Simulation summary

compound  space group  measured  theory  mean atomic volume [Å³ per atom]
rhombohedral Cs<sub>2</sub>SnHgI<sub>6</sub>  R-3  -  PET-OMAD-S (machine-learned potential)  43
MoNi4  I4/m  volume 11.66 Å³/atom (diffraction)  HSE06  11